Calculated properties

## orthorhombic PtSi (space group Pnma), (001) surface, 9.0 Å film
RPBE results
DOS near E$_F$ (about ±0.2 eV): 0.392 states/eV per atom

## layered perovskite KLaTiO$_4$, (100) surface plane, 7.6-Å-thick slab
r²SCAN results
remark: doubtful: it includes the strain energy of another functional's geometry
E$_{surf}$: 0.91 J m⁻²

## W$_2$TeMoO$_{12}$ (space group No. 47)
MACE-MPA-0 (machine-learned potential) results
highest Gamma-point phonon wavenumber of the calculated cell: 975.0 cm^-1

## Ga$_4$AlN$_3$P$_2$ (space group No. 160), (11$\bar{2}$0) surface plane, 3.4-Å-thick slab
PBEsol results
CBM depth below vacuum: 3.44 eV

## karrooite (magnesium dititanate), (001) surface plane, 10.1-Å-thick slab
SevenNet-l3i5 (machine-learned potential) results
E$_{surf}$: 1.04 J m⁻²

## TaW$_6$ (space group No. 139)
PBE results
DOS near E$_F$ (about ±0.4 eV): 0.406 states/eV per atom

## Si$_3$C (space group No. 166)
r²SCAN results
DOS near E$_F$ (about ±0.4 eV): 0.130 states/eV per atom

## CrCl3, sheet
r²SCAN results
net spin moment: 0.75 Bohr magnetons per atom

## HfSn$_2$Se$_6$ (space group No. 12), ultrathin sheet, 2L
MACE-MPA-0+D3(BJ) (machine-learned potential) results
cleaving energy: 0.38 J m⁻²

## hafnium zirconate (space group No. 59), (010) surface plane, 7.2-Å-thick slab
HSE06@PBE results
calculated bandgap energy: 5.48 eV

## GaAlO$_3$ (space group No. 148), (0001) surface plane, 8.8-Å-thick slab
PBE0@PBE results
calculated min. direct gap: 6.279 eV
measured: GaAlO3 (alloy, R-3c): band gap = 6.45 eV (film, XPS energy-loss onset)

## NbC (space group F-43m), (110) surface, 6.8 Å film
revPBE results
E$_{vac}$ − E$_F$: 3.76 eV
measured: NbC (Fm-3m): work function = 4.02 eV (298 K)

## HfZrTi$_4$N$_6$ (space group No. 12), (100) surface plane, 4.6-Å-thick slab
PBEsol results
E$_{vac}$ − E$_F$: 3.51 eV

## SiO2, (001) film, about 9 Å thick, with S for the outermost O
PBE+D3 results
ionisation energy: 7.07 eV

## ZrTiNbN$_3$ (space group No. 44)
PBEsol results
remark: doubtful: it includes the strain energy of another functional's geometry
formation energy per atom: -1.69 eV per atom

## GeSi9 (space group R3m), neutral Si vacancy (site 6 of 9), 40-atom cell, Ge-rich
PBE results
remark: doubtful: it includes the strain energy of another functional's geometry
defect formation energy: 3.07 eV

## Sc$_2$AlIn$_3$N$_6$ (space group No. 12)
PET-MAD-S 1.6 (machine-learned potential) results
wavenumber of the lowest-lying optical phonon at the Brillouin zone centre (negative if imaginary): 137.0 cm^-1

## CoNiSi$_4$ (space group No. 59)
LAK results
remark: doubtful
DOS near E$_F$ (about ±0.4 eV): 0.172 states/eV per atom

## Cu$_3$AsSe$_4$ (space group No. 42)
MS2 results
DOS near E$_F$ (about ±0.4 eV): 0.314 states/eV per atom

## Al$_2$NP (space group No. 160)
PET-OMat-S (machine-learned potential) results
mean atomic volume: 15.2 Å³ per atom

## YSc$_2$AlN$_4$ (space group No. 5)
PBEsol results
length of lattice vector a: 6.325 angstrom
cell length b: 12.64 angstrom
c lattice constant: 5.537 angstrom
β angle of the conventional unit cell: 124.7 °

## FeTi2S4 (space group C2/m), (001) surface, 10.0 Å film
r²SCAN results
remark: doubtful
DOS near E$_F$ (about ±0.2 eV): 0.447 states/eV per atom

## Ca3CdO4 (space group P4/mmm), (110) surface, 11.9 Å film
PBEsol results
ionisation energy: 4.19 eV

## orthorhombic germanium(II) sulfide, ultrathin sheet, 5L
HSE06@PBE results
CBM depth below vacuum: 3.32 eV
measured: GeS (Pnma): electron affinity = 4.11 eV (photoemission ionisation energy minus band gap)